DFT results

rev-vdW-DF2 gives ZrTaTe4 [P-3m1, no. 164] (+1.5% strain applied along the [11-20] axis) a cell parameter a of 3.803 Å, a c-axis length of 13.43 Å, a ρ_calc of 7.662 g/cm3, a mean nearest-neighbour distance of 2.851 Å, a minimum first-shell coordination distance d_min of Zr of 2.883 Å and a distance from zirconium to the furthest atom in its first coordination sphere of 2.890 Å. PBEsol gives B2 nickel monoaluminide a cell parameter a of 2.863 Å, a ρ_calc of 6.064 g/cm3 and a mean nearest-neighbour distance of 2.479 Å. In experiments on it, a = 2.882 Å (B2) and the density is 5.86 g/cm³. PBEsol predicts that Ta2WC3 [C2/m] (-0.5% biaxial strain in the (001) plane) has a cell parameter a of 13.51 Å, a b of 3.104 Å, a c-axis length of 6.241 Å, a ρ_calc of 15.15 g/cm3, a mean nearest-neighbour distance of 2.187 Å and a minimum first-shell coordination distance d_min of C of 2.184 Å. PBEsol predicts that Pb2SrIrO6 [Fm-3m, no. 225] has a cell parameter a of 8.409 Å, a ρ_calc of 8.828 g/cm3, a mean nearest-neighbour distance of 2.148 Å, a minimum first-shell coordination distance d_min of Sr of 2.319 Å and a distance from strontium to the furthest atom in its first coordination sphere of 2.319 Å. PBEsol predicts that PbSiC2 [P3m1, no. 156] has a cell parameter a of 3.385 Å, a c-axis length of 11.29 Å, a ρ_calc of 7.685 g/cm3 and a mean nearest-neighbour distance of 2.001 Å. PBEsol gives Cu2Al3 [Immm, no. 71] (+0.8% strain applied along the [100] axis) a cell parameter a of 2.754 Å, a b of 3.617 Å, a c-axis length of 13.90 Å, a ρ_calc of 4.991 g/cm3, a mean nearest-neighbour distance of 2.631 Å and a minimum first-shell coordination distance d_min of Al of 2.623 Å. PBEsol predicts that Mg4SnGeSi2N8 [P1, no. 1] (+1% strain applied along the [001] axis) has a cell parameter a of 5.143 Å, a b of 5.452 Å, a c-axis length of 6.703 Å, a ρ_calc of 4.036 g/cm3, a mean nearest-neighbour distance of 1.871 Å and a minimum first-shell coordination distance d_min of N of 1.738 Å. PBEsol predicts that Mg2CdZnS4 [P4mm, no. 99] (under an applied pressure of 1.5 GPa) has a cell parameter a of 3.665 Å, a c-axis length of 10.36 Å, a ρ_calc of 4.231 g/cm3, a mean nearest-neighbour distance of 2.539 Å, a minimum first-shell coordination distance d_min of Zn of 2.490 Å and a distance from zinc to the furthest atom in its first coordination sphere of 2.592 Å. PBEsol gives Na2AgI3 [P-3m1, no. 164] ((0001) biaxial strain, ε = -0.8%) a cell parameter a of 4.387 Å, a c-axis length of 10.94 Å, a ρ_calc of 4.870 g/cm3, a mean nearest-neighbour distance of 3.090 Å, a minimum first-shell coordination distance d_min of I of 3.014 Å and a distance from iodine to the furthest atom in its first coordination sphere of 3.186 Å. PBE gives Ti3MoSi3Ge [Pm, no. 6] a cell parameter a of 5.017 Å, a b of 3.630 Å, a c-axis length of 7.044 Å, a ρ_calc of 5.473 g/cm3, a mean nearest-neighbour distance of 2.495 Å and a lattice parameter β (conventional cell) of 110.3 deg. PBE+U predicts that RbVOF4 [Pnma, no. 62] has a cell parameter a of 5.542 Å, a b of 6.381 Å and a c-axis length of 13.67 Å. PBEsol predicts that Y2MgSe4 [P3m1, no. 156] (under an applied pressure of 1.5 GPa) has a cell parameter a of 4.611 Å, a c-axis length of 11.80 Å, a ρ_calc of 3.961 g/cm3, a mean nearest-neighbour distance of 2.596 Å and a mean distance d_avg of the 4 nearest atoms from the Mg site of 2.655 Å. PBEsol gives face-centered cubic palladium (under an applied pressure of 7.5 GPa) a cell parameter a of 3.830 Å, a ρ_calc of 12.58 g/cm3, a mean nearest-neighbour distance of 2.708 Å, a minimum first-shell coordination distance d_min of Pd of 2.708 Å, a distance from palladium to the furthest atom in its first coordination sphere of 2.708 Å and a (V − V_0)/V_0 of -3.281 %. In experiments on Pd (Fm-3m) at ambient pressure, the density is 11.995 g/cm³ (293 K, X-ray). In experiments on Pd (fcc, Fm-3m) at ambient pressure, a = 3.882 Å (293 K). r²SCAN gives Mg3Zn3SSe5 [Cm] a cell parameter a of 7.034 Å, a b of 12.19 Å, a c-axis length of 7.069 Å, a ρ_calc of 4.041 g/cm3, a mean nearest-neighbour distance of 2.452 Å and a lattice parameter β (conventional cell) of 109.3 deg. r²SCAN gives hexagonal rhenium diboride [P6_3/mmc, no. 194] (under an applied pressure of 6 GPa) a cell parameter a of 2.889 Å, a c-axis length of 7.442 Å, a ρ_calc of 12.83 g/cm3, a mean nearest-neighbour distance of 1.948 Å, a minimum first-shell coordination distance d_min of B of 1.814 Å and a distance from boron to the furthest atom in its first coordination sphere of 1.814 Å. Measurements on ReB2 (P63/mmc) at ambient pressure find a = 2.899, c = 7.493 Å (synchrotron powder XRD) and a density of 12.669 g/cm³ (X-ray). PBE+D3(BJ) gives AlB3N4 [Pmm2, no. 25] (under an applied pressure of 1.5 GPa) a cell parameter a of 2.636 Å, a b of 6.150 Å, a c-axis length of 4.701 Å, a ρ_calc of 2.516 g/cm3, a mean nearest-neighbour distance of 1.498 Å and a minimum first-shell coordination distance d_min of N of 1.365 Å. PBEsol predicts that fluorite-type PtSn2 [Fm-3m, no. 225] has a cell parameter a of 6.452 Å, a ρ_calc of 10.70 g/cm3, a mean nearest-neighbour distance of 2.794 Å, a minimum first-shell coordination distance d_min of Sn of 2.794 Å and a distance from tin to the furthest atom in its first coordination sphere of 2.794 Å. In experiments on PtSn2 (Fm-3m), a = 6.43 Å (fluorite type (C1), 298 K). PBE predicts that LuSiGeNbO8 [I-4m2, no. 119] has a cell parameter a of 6.741 Å, a c-axis length of 6.124 Å, a ρ_calc of 5.926 g/cm3, a mean nearest-neighbour distance of 1.777 Å, a minimum first-shell coordination distance d_min of Si of 1.642 Å and a distance from silicon to the furthest atom in its first coordination sphere of 1.642 Å. PBE predicts that berlinite AlPO4 [P3121] has a cell parameter a of 5.062 Å, a c-axis length of 11.17 Å, a ρ_calc of 2.451 g/cm3 and a mean nearest-neighbour distance of 1.574 Å. When it is measured, a = 4.943, c = 10.948 Å (berlinite, 293 K) and the density is 2.618 g/cm³ (berlinite, hexagonal, X-ray). PBE gives NiSnSb [Pbca, no. 61] a cell parameter a of 6.534 Å, a b of 6.663 Å and a c-axis length of 11.44 Å. PBEsol predicts that Hf2MnCo [P4/mmm, no. 123] (P4/mmm-ordered, unlike-pair fraction 33%) has a cell parameter a of 3.113 Å, a c-axis length of 6.164 Å, a ρ_calc of 13.09 g/cm3 and a mean nearest-neighbour distance of 2.682 Å. PBEsol predicts that titanium aluminum carbide 312 MAX phase ((0001) biaxial strain, ε = +0.75%) has a cell parameter a of 3.074 Å, a c-axis length of 18.44 Å, a ρ_calc of 4.282 g/cm3, a mean nearest-neighbour distance of 2.223 Å, a minimum first-shell coordination distance d_min of C of 2.067 Å and a distance from carbon to the furthest atom in its first coordination sphere of 2.187 Å. In experiments on unstrained Ti3AlC2 (MAX phase, P63/mmc), a = 3.07, c = 18.57 Å. In experiments on unstrained Ti3AlC2 (P63/mmc), the density is 4.21 g/cm³. rVV10 gives GeBi3InTe7 [P3m1, no. 156] (under an applied pressure of 1 GPa) a cell parameter a of 4.402 Å, a c-axis length of 23.72 Å, a ρ_calc of 7.122 g/cm3, a mean nearest-neighbour distance of 3.071 Å, a minimum first-shell coordination distance d_min of Ge of 3.029 Å and a distance from germanium to the furthest atom in its first coordination sphere of 3.047 Å. PBEsol predicts that ScBiMn2O6 [R3, no. 146] (+1.2% strain applied along the [0001] axis) has a cell parameter a of 5.317 Å, a c-axis length of 14.00 Å, a ρ_calc of 6.684 g/cm3, a mean nearest-neighbour distance of 2.019 Å, a minimum first-shell coordination distance d_min of Sc of 2.111 Å and a distance from scandium to the furthest atom in its first coordination sphere of 2.172 Å. PBEsol gives TiSi2O6 [C222, no. 21] (+2% strain applied along the [100] axis) a cell parameter a of 5.257 Å, a b of 9.399 Å, a c-axis length of 5.759 Å, a ρ_calc of 2.334 g/cm3, a mean nearest-neighbour distance of 1.645 Å and a minimum first-shell coordination distance d_min of Si of 1.624 Å. PBEsol gives Ga2AlAs3 [P3m1, no. 156] a cell parameter a of 4.010 Å, a c-axis length of 9.815 Å, a ρ_calc of 4.752 g/cm3 and a mean nearest-neighbour distance of 2.453 Å. PBE predicts that HfZr2NbO8 [P-4m2, no. 115] ((001) biaxial strain, ε = -1.5%) has a cell parameter a of 3.546 Å, a c-axis length of 10.51 Å, a ρ_calc of 7.311 g/cm3, a mean nearest-neighbour distance of 2.050 Å, a minimum first-shell coordination distance d_min of Zr of 2.060 Å and a distance from zirconium to the furthest atom in its first coordination sphere of 2.061 Å. PBEsol predicts that rock salt magnesium sulfide ((111) biaxial strain, ε = +2.25%) has a cell parameter a of 5.235 Å, a ρ_calc of 2.612 g/cm3, a mean nearest-neighbour distance of 2.618 Å, a minimum first-shell coordination distance d_min of Mg of 2.618 Å, a distance from magnesium to the furthest atom in its first coordination sphere of 2.618 Å and a perpendicular strain ε_⊥ along the (111) normal of -1.262 %. Measurements on unstrained MgS (Fm-3m) find a = 5.2 Å (298 K, X-ray powder diffraction). Measurements on unstrained MgS (cubic, Fm-3m) find a density of 2.68 g/cm³ (theoretical density). r²SCAN predicts that Hg6S2Se3Te [P3m1, no. 156] ((0001) biaxial strain, ε = -1%) has a cell parameter a of 4.311 Å, a c-axis length of 21.61 Å, a ρ_calc of 7.792 g/cm3, a mean nearest-neighbour distance of 2.627 Å, a minimum first-shell coordination distance d_min of Te of 2.781 Å and a distance from tellurium to the furthest atom in its first coordination sphere of 2.828 Å. r²SCAN predicts that V5B2Si [I4/mcm] (+1% uniaxial strain along [110]) has a cell parameter a of 5.777 Å, a c-axis length of 10.68 Å, a ρ_calc of 5.677 g/cm3, a mean nearest-neighbour distance of 2.179 Å, a minimum first-shell coordination distance d_min of V of 2.225 Å and a distance from vanadium to the furthest atom in its first coordination sphere of 2.669 Å. In the lab, unstrained V5B2Si (T2, I4/mcm) shows a = 5.81, c = 10.79 Å (X-ray powder diffraction). PBE predicts that RuCo2Ni2Si10 [R-3m, no. 166] ((0001) biaxial strain, ε = +1%) has a cell parameter a of 3.840 Å, a c-axis length of 47.95 Å, a ρ_calc of 5.020 g/cm3, a mean nearest-neighbour distance of 2.321 Å, a minimum first-shell coordination distance d_min of Ni of 2.334 Å and a distance from nickel to the furthest atom in its first coordination sphere of 2.413 Å. PBE predicts that Mg4Zn3O7 [Imm2] (+2% biaxial strain in the (010) plane) has a cell parameter a of 3.096 Å, a b of 4.210 Å, a c-axis length of 21.65 Å, a ρ_calc of 4.771 g/cm3, a mean nearest-neighbour distance of 2.105 Å and a minimum first-shell coordination distance d_min of O of 2.105 Å.